{"compound": "AgRb2S4V", "space_group": "Fddd, orthorhombic", "method": "r2SCAN+D3", "enthalpy of formation [eV per atom]": -1.12}
{"compound": "fluorite-type CoSi2", "space_group": "Fm-3m", "method": "MACE-MPA-0 (a learned potential that was trained on PBE), at its own relaxed structure and not DFT's", "enthalpy of formation [eV per atom]": -0.49, "observed": "formation enthalpy = -24.6 kcal/mol (298 K)"}
{"compound": "wolframite InTaO4", "space_group": "P2/c", "method": "PBE+D3", "enthalpy of formation [eV per atom]": -2.38}
{"compound": "1T-zirconium disulphide", "method": "RPBE", "remark": "it relaxed far from the starting structure", "enthalpy of formation [eV per atom]": -1.53, "observed": "formation enthalpy = -135.3 kcal/mol (298 K)"}
{"compound": "tetragonal triuranium silicide", "method": "optB86b-vdW", "enthalpy of formation [eV per atom]": -0.24, "observed": "formation enthalpy = -100 kJ/mol (fluorine bomb calorimetry)"}
{"compound": "RhSi (rhodium monosilicide)", "space_group": "P2_1/c, monoclinic", "method": "PET-MAD (a learned potential that was trained on r2SCAN), at its own relaxed structure and not DFT's", "enthalpy of formation [eV per atom]": -0.82, "observed": "RhSi (P213): formation enthalpy = -122.17 kJ/mol"}
{"compound": "monoclinic lithium metaborate", "method": "DFT-r2SCAN", "enthalpy of formation [eV per atom]": -2.55, "observed": "formation enthalpy = -1032.2 kJ/mol (298.15 K)"}
{"compound": "Cs2O12TeW3", "space_group": "P6_3, hexagonal", "method": "MS2", "enthalpy of formation [eV per atom]": -2.05}
{"compound": "alpha-MnS", "space_group": "Fm-3m", "method": "r2SCANh", "enthalpy of formation [eV per atom]": -1.22, "observed": "formation enthalpy = -214 kJ/mol (298 K, thermochemical tables)"}
{"compound": "CoP3 (cobalt triphosphide)", "space_group": "Im-3, cubic", "method": "HSEsol", "enthalpy of formation [eV per atom]": -0.56, "observed": "formation enthalpy = -204.6 kJ/mol (298 K)"}
{"compound": "skutterudite LaP12Ru4", "method": "vdW-DF-cx", "enthalpy of formation [eV per atom]": -0.75}
{"compound": "MnNb2O6 (manganese(II) niobate)", "space_group": "Pbcn, orthorhombic", "method": "DFT-HSE06", "enthalpy of formation [eV per atom]": -2.64}
{"compound": "O8Te3Zr", "space_group": "Ia-3, cubic", "method": "HSE06+D3", "enthalpy of formation [eV per atom]": -1.66}
{"compound": "Hg7InS6Cl5", "space_group": "P-1", "method": "BLYP", "remark": "it relaxed far from the starting structure", "enthalpy of formation [eV per atom]": -0.35}
{"compound": "Ba5In4S7Te4", "space_group": "Imm2, orthorhombic", "method": "BLYP", "enthalpy of formation [eV per atom]": -1.39}
{"compound": "1T-TiS2", "space_group": "P-3m1", "method": "HSEsol", "enthalpy of formation [eV per atom]": -1.50, "observed": "formation enthalpy = -407.1 kJ/mol (A (low-temperature solid), 298 K)"}
{"compound": "tetragonal barium metatitanate", "method": "DFT-HSE06", "enthalpy of formation [eV per atom]": -3.23, "observed": "formation enthalpy = -397.6 kcal/mol (298 K)"}
{"compound": "marcasite-type RuAs2", "space_group": "Pnnm", "method": "PBE0", "enthalpy of formation [eV per atom]": -0.61}
{"compound": "L12 LuPd3", "method": "r2SCANh", "enthalpy of formation [eV per atom]": -0.99}
{"compound": "kesterite-type copper zinc tin sulphide", "method": "DFT-PBE", "enthalpy of formation [eV per atom]": -0.46, "observed": "formation enthalpy = -468 kJ/mol (at 298 K, by reaction calorimetry from simple sulphides)"}
{"compound": "monoclinic tungsten(IV) oxide", "method": "DFT-r2SCAN", "enthalpy of formation [eV per atom]": -2.10, "observed": "formation enthalpy = -570 kJ/mol (298 K)"}
{"compound": "cubic Laves phase GdRh2", "method": "optB88-vdW", "enthalpy of formation [eV per atom]": -0.76, "observed": "formation enthalpy = -196 kJ/mol, or -0.678 eV per atom (give or take 0.017, by direct synthesis calorimetry)"}
{"compound": "RbBO2 (rubidium metaborate)", "space_group": "R-3c, rhombohedral", "method": "r2SCAN0", "enthalpy of formation [eV per atom]": -2.47, "observed": "formation enthalpy = -971 kJ/mol (298 K)"}
{"compound": "karrooite (MgTi2O5)", "space_group": "Cmcm", "method": "LAK", "enthalpy of formation [eV per atom]": -3.31, "observed": "formation enthalpy = -2509 kJ/mol, or -3.251 eV/atom (298 K, NIST-JANAF thermochemical tables)"}
{"compound": "Ba2NiWO6 (barium nickel tungstate)", "space_group": "Fm-3m, cubic", "method": "r2SCAN+D3", "enthalpy of formation [eV per atom]": -2.66}
{"compound": "CoSc2", "space_group": "I4/mcm, tetragonal", "method": "r2SCAN+D3", "enthalpy of formation [eV per atom]": -0.14, "observed": "formation enthalpy = -80.09 kJ/mol (powder, direct synthesis calorimetry)"}
{"compound": "SiB6 (silicon hexaboride)", "space_group": "Pm-3m, cubic", "method": "vdW-DF3-opt2", "enthalpy of formation [eV per atom]": 0.45, "observed": "SiB6 (phase not stated): formation enthalpy = -117 kJ/mol"}
{"compound": "diaoyudaoite (sodium β-alumina)", "method": "BEEF-vdW", "enthalpy of formation [eV per atom]": -2.97}
{"compound": "antifluorite dipotassium monoxide", "space_group": "Fm-3m, cubic", "method": "optB88-vdW", "enthalpy of formation [eV per atom]": -1.28, "observed": "formation enthalpy = -86.4 kcal/mol (anti-fluorite, 298 K)"}
{"compound": "Hg3Se4Tl2", "space_group": "C2/c, monoclinic", "method": "optB86b-vdW", "enthalpy of formation [eV per atom]": -0.24}
{"compound": "3C-carborundum", "space_group": "F-43m, cubic", "method": "optB88-vdW", "enthalpy of formation [eV per atom]": -0.25, "observed": "formation enthalpy = -65.3 kJ/mol, or -0.338 eV/atom (β, cubic, 298 K)"}
{"compound": "Mo2BC (molybdenum boron carbide)", "space_group": "Cmcm, orthorhombic", "method": "vdW-DF-cx", "enthalpy of formation [eV per atom]": -0.34}